Simulation summary

Crystal & Symmetry & Case & Method & Volume [A^3/atom] & measured \\
\hline
Sn$_3$Ge$_4$Si$_3$ & Cm & -2% biaxial strain in the (001) plane & GFN1-xTB (tight binding) & 24.9 & - \\
In$_3$As$_2$Sb & P1 & +0.75% biaxial strain in the (010) plane & PET-OMat-S+D3(BJ) (machine-learned potential) & 30.9 & - \\
SnGe & Imm2 & - & r²SCAN & 28.8 & - \\
cubic perovskite CaZrO$_3$ & - & - & optB88-vdW & 14.2 & volume = 12.99 Å³/atom (diffraction) \\